Computed values

rhombohedral HfW2Si2C5 [R3m, no. 160] was studied in PET-OMat-S (machine-learned potential), where its elastic stiffness constant C44 equals 30.64 GPa, its Poisson's ratio from the Hill-averaged bulk and shear moduli equals 0.362, its longitudinal sound velocity v_l (polycrystalline) equals 5.591 km s⁻¹, its aggregate shear-wave velocity V_S equals 2.601 km s⁻¹ and its Debye temperature derived from elastic moduli equals 374.8 K.

Within PET-OMAD-S (machine-learned potential), trigonal RbSnSb (rubidium tin antimonide) [P3m1, no. 156] is found to have an elastic stiffness constant C44 of 16.15 GPa, a Poisson's ratio from the Hill-averaged bulk and shear moduli of 0.301, a longitudinal sound velocity v_l (polycrystalline) of 2.912 km s⁻¹, an aggregate shear-wave velocity V_S of 1.553 km s⁻¹ and a Debye temperature derived from elastic moduli of 154.4 K.

Eu3Mg2Cu2P4 [P-3m1] was studied in HSE06 hybrid DFT, where its elastic stiffness constant C44 equals 48.25 GPa, its largest local magnetic moment (spin contribution) equals 6.954 Bohr magnetons, its Poisson's ratio from the Hill-averaged bulk and shear moduli equals 0.197, its longitudinal sound velocity v_l (polycrystalline) equals 4.888 km s⁻¹, its aggregate shear-wave velocity V_S equals 3.004 km s⁻¹ and its Debye temperature derived from elastic moduli equals 355.9 K.

Within SevenNet-l3i5 (machine-learned potential), hexagonal MgNiP (magnesium nickel phosphide) [P-6m2, no. 187] is found to have an elastic stiffness constant C44 of 20.94 GPa, a Poisson's ratio from the Hill-averaged bulk and shear moduli of 0.343, a longitudinal sound velocity v_l (polycrystalline) of 5.068 km s⁻¹, an aggregate shear-wave velocity V_S of 2.479 km s⁻¹ and a Debye temperature derived from elastic moduli of 337.5 K.

Within PET-MAD-S 1.6 (machine-learned potential), trigonal TlMgInCl6 (thallium magnesium indium chloride) [P312, no. 149] is found to have an elastic stiffness constant C44 of 7.38 GPa, a Poisson's ratio from the Hill-averaged bulk and shear moduli of 0.320, a longitudinal sound velocity v_l (polycrystalline) of 3.001 km s⁻¹, an aggregate shear-wave velocity V_S of 1.544 km s⁻¹ and a Debye temperature derived from elastic moduli of 166.4 K.

Within MACE-MPA-0 (machine-learned potential), Mn2VAl3 [P4/mmm] is found to have an elastic stiffness constant C44 of 114.2 GPa, a Poisson's ratio from the Hill-averaged bulk and shear moduli of 0.292, a longitudinal sound velocity v_l (polycrystalline) of 6.910 km s⁻¹, an aggregate shear-wave velocity V_S of 3.747 km s⁻¹ and a Debye temperature derived from elastic moduli of 521.1 K.

LaAu5 [P6/mmm] was studied in PET-OMat-S (machine-learned potential), where its elastic stiffness constant C44 equals 12.73 GPa, its Poisson's ratio from the Hill-averaged bulk and shear moduli equals 0.410, its longitudinal sound velocity v_l (polycrystalline) equals 3.026 km s⁻¹, its aggregate shear-wave velocity V_S equals 1.183 km s⁻¹ and its Debye temperature derived from elastic moduli equals 143.6 K.

Within r2SCAN meta-GGA, SrCaCu2As2 [P-3m1] is found to have an elastic stiffness constant C44 of 39.29 GPa, a Poisson's ratio from the Hill-averaged bulk and shear moduli of 0.213, a longitudinal sound velocity v_l (polycrystalline) of 4.963 km s⁻¹, an aggregate shear-wave velocity V_S of 2.996 km s⁻¹ and a Debye temperature derived from elastic moduli of 357.3 K.

tetragonal NaAlSi (sodium aluminum silicide) [P4/nmm, no. 129] was studied in PET-OMAD-S (machine-learned potential), where its elastic stiffness constant C44 equals 20.11 GPa, its Poisson's ratio from the Hill-averaged bulk and shear moduli equals 0.264, its longitudinal sound velocity v_l (polycrystalline) equals 5.655 km s⁻¹, its aggregate shear-wave velocity V_S equals 3.202 km s⁻¹ and its Debye temperature derived from elastic moduli equals 387.1 K. Experiment gives it a Debye temperature of 385 K (tetragonal anti-PbFCl type, calorimetric, low-temperature heat capacity).

Within rVV10, rhombohedral Bi2Sb2S3 [R-3m, no. 166] is found to have an elastic stiffness constant C44 of 25.06 GPa and a Poisson's ratio from the Hill-averaged bulk and shear moduli of 0.274.

Within MACE-MPA-0 (machine-learned potential), trigonal CoAuSn2 intermetallic [P-3m1, no. 164] is found to have an elastic stiffness constant C44 of 40.16 GPa, a Poisson's ratio from the Hill-averaged bulk and shear moduli of 0.324, a longitudinal sound velocity v_l (polycrystalline) of 3.811 km s⁻¹, an aggregate shear-wave velocity V_S of 1.944 km s⁻¹ and a Debye temperature derived from elastic moduli of 239.5 K.

trigonal RbSnInCl6 (rubidium tin indium chloride) [P312, no. 149] was studied in HSE06 hybrid DFT, where its elastic stiffness constant C44 equals 5.20 GPa, its Poisson's ratio from the Hill-averaged bulk and shear moduli equals 0.376, its longitudinal sound velocity v_l (polycrystalline) equals 2.498 km s⁻¹, its aggregate shear-wave velocity V_S equals 1.114 km s⁻¹ and its Debye temperature derived from elastic moduli equals 114.7 K.

rhombohedral RbSnP (rubidium tin phosphide) [R3m, no. 160] was studied in PET-MAD-S 1.6 (machine-learned potential), where its elastic stiffness constant C44 equals 25.37 GPa, its Poisson's ratio from the Hill-averaged bulk and shear moduli equals 0.196, its longitudinal sound velocity v_l (polycrystalline) equals 4.023 km s⁻¹, its aggregate shear-wave velocity V_S equals 2.473 km s⁻¹ and its Debye temperature derived from elastic moduli equals 257.4 K.

trigonal MgHg7SSe7 [P3m1, no. 156] was studied in DFT (PBEsol), where its elastic stiffness constant C44 equals 11.80 GPa, its Poisson's ratio from the Hill-averaged bulk and shear moduli equals 0.375, its longitudinal sound velocity v_l (polycrystalline) equals 3.065 km s⁻¹, its aggregate shear-wave velocity V_S equals 1.369 km s⁻¹ and its Debye temperature derived from elastic moduli equals 151.3 K.

Within MACE-MPA-0 (machine-learned potential), rhombohedral Ca2RhAl3 intermetallic [R-3m, no. 166] is found to have an elastic stiffness constant C44 of 47.84 GPa, a Poisson's ratio from the Hill-averaged bulk and shear moduli of 0.247, a longitudinal sound velocity v_l (polycrystalline) of 5.995 km s⁻¹, an aggregate shear-wave velocity V_S of 3.476 km s⁻¹ and a Debye temperature derived from elastic moduli of 423.8 K.

Mg7In [P-6m2] was studied in PET-MAD-S 1.6 (machine-learned potential), where its elastic stiffness constant C44 equals 20.01 GPa, its Poisson's ratio from the Hill-averaged bulk and shear moduli equals 0.281, its longitudinal sound velocity v_l (polycrystalline) equals 5.060 km s⁻¹, its aggregate shear-wave velocity V_S equals 2.791 km s⁻¹ and its Debye temperature derived from elastic moduli equals 327.9 K.